Simulation summary

O₂Sr [Cmcm], (001) biaxial strain, ε = -1%
functional: r2SCAN meta-GGA
remark: doubtful: two programs disagree under PBEsol
lattice constant a: 5.125 angstrom
cell parameter along the b axis: 8.155 angstrom

BeMg₃N₆P₂ [P1]
functional: r2SCAN meta-GGA
V/N: 10.0 A^3/atom

Ge₄VW [C2/m]
functional: HISS
calculated band gap: 0.00 eV

Cl₂INa [P6₃/mmc]
functional: PBEsol+D3(BJ)
lowest ω_opt(Γ) (< 0 if imaginary): -26.52 cm⁻¹

HgPbZn3S3Te2 [Cm]
functional: MACE-MPA-0+D3(BJ) (machine-learned potential)
V/N: 26.0 A^3/atom

ordered Hf₀.₇₅Ti₀.₂₅RhP [P4̄3m]
functional: DFT (PBEsol)
electron effective mass m*: 0.53 m_0

ordered Sc₀.₅Ga₀.₅N [Pmmn]
functional: HSE06 hybrid DFT
calculated band gap: 2.66 eV

Ge₇Pb₃ [R3m]
functional: r2SCAN meta-GGA
calculated density: 6.796 g/cm3
mean nearest-neighbour (NN) spacing: 2.571 angstrom
lattice constant a: 3.964 angstrom
unit cell dimension c: 60.85 angstrom
average distance from the Pb site to its 4 nearest neighbors: 3.254 angstrom

ordered Hg₀.₅Zn₀.₅Se [P4̄m2], at 1.5 gigapascals
functional: DFT (PBEsol)
lowest ω_opt(Γ) (< 0 if imaginary): 32.75 cm⁻¹
κ_l,avg (300 K): 2.158 W m-1 K-1
lattice contribution to the thermal conductivity normal to the c axis at 300 K: 2.422 W m-1 K-1
lattice contribution to the c-axis thermal conductivity at 300 K: 1.630 W m-1 K-1
Tr(κ_L)/3 at 300 K with zero isotopic mass variance: 2.177 W m-1 K-1

PbTi2SnO6 [R3m]
functional: MACE-MPA-0+D3(BJ) (machine-learned potential)
enthalpy of formation: -2.50 eV per atom

AuInNiPd [Pmmm], (001) biaxial strain, ε = -3%
functional: HSE03
density of states N(E) averaged over approximately E_F ± 0.2 eV: 0.204 states/eV per atom
total energy per atom referenced to zero strain: 20.37 meV atom⁻¹
mean in-plane normal stress in the tension-positive convention: -7.627 GPa

Ni2AuCu3 [P4/mmm]
functional: optPBE-vdW
lowest ω_opt(Γ) (< 0 if imaginary): 89.20 cm⁻¹

CaPb₄S₂Se₃ [Cm]
functional: r2SCAN+SOC
remark: doubtful: it includes the strain energy of another functional's geometry
enthalpy of formation: -0.92 eV per atom

ordered CdS₀.₂Se₀.₈ [R3m]
functional: mBJ
calculated band gap: 1.95 eV

S₂Si [Fdd2]
functional: DFT (PBEsol)
highest phonon frequency at q = 0 for the cell used in the calculation: 595.5 cm⁻¹

AlGa₄InP₄Sb₂ [C2]
functional: DFT (PBEsol)
V/N: 23.6 A^3/atom

AlNiSc₂ [P4/mmm], constrained to the Sc₂NiIn lattice
functional: DFT (PBEsol)
density of states N(E) averaged over approximately E_F ± 0.2 eV: 0.664 states/eV per atom

ZrTaRu2 [P4/mmm]
functional: optB86b-vdW
density of states N(E) averaged over approximately E_F ± 0.2 eV: 0.839 states/eV per atom
avg. Fermi velocity v_F: 3.728 10⁵ m/s

CN [Pnnm], ε_biax = +1% in the (010) plane, all other strains zero
functional: HSE06+BSE
index of refraction at 589 nm (excitons included): 2.301
experimental value: CN (Pbca): refractive index = 1.462 (film, at 670 nm, 100 K, two-laser interferometry)

α-O₂Se
functional: r2SCAN+D3(BJ)
lattice constant a: 8.329 angstrom
unit cell dimension c: 5.073 angstrom
calculated density: 4.189 g/cm3
mean nearest-neighbour (NN) spacing: 1.687 angstrom
average distance from Se to its 3 nearest neighbors: 1.746 angstrom
experimental value: a = 8.37, c = 5.061 Å (C47 type), density = 4.161 g/cm³ (selenolite, tetragonal, 299 K, X-ray diffraction)

ordered Hf₀.₅Zr₀.₅STe [Cm], (100) biaxial strain, ε = +1%
functional: r2SCAN+D3(BJ)
lowest ω_opt(Γ) (< 0 if imaginary): 61.55 cm⁻¹

CGe₆Si [R3m], -0.5% [0001] uniaxial strain
functional: MACE-MPA-0 (machine-learned potential)
total energy per atom referenced to zero strain: 0.173 meV atom⁻¹
axial stress under uniaxial loading (tensile positive): -0.549 GPa

CaWO4 [P2/c]
functional: vdW-DF-cx
V/N: 12.6 A^3/atom
experimental value: CaWO4 (I41/a): volume = 13.03 Å³/atom (diffraction)

In₄NSb₃ [P3m1]
functional: HSEsol
calculated band gap: 0.00 eV